Ti₂Cr₄Si₅ (Ibam)
functional: DFT (r2SCAN)
atomic volume: 12.7 Å3/atom

KEu(NH₂)₄ (C2/c)
functional: DFT (r2SCAN)
atomic volume: 11.5 Å3/atom

CaRhSb2 (P4/nmm)
functional: DFT (r2SCAN)
atomic volume: 24.2 Å3/atom

Cs₄Au₆S₅ (P31m)
functional: r2SCAN+rVV10
atomic volume: 31.5 Å3/atom
experiment: volume = 32.04 Å³/atom (diffraction)

Ba₂ScMg₂Bi₄ (C2/m)
functional: r2SCAN+rVV10
atomic volume: 32.4 Å3/atom

Yb₂GeSe₄ (P2₁/m)
functional: r2SCAN+rVV10
atomic volume: 24.8 Å3/atom

Cu₃Al₂(SeO₃)₆ (P2₁/c)
functional: r2SCAN+U
atomic volume: 12.8 Å3/atom

ZrTi2Rh4As4 (Pm)
functional: DFT (r2SCAN)
atomic volume: 16.5 Å3/atom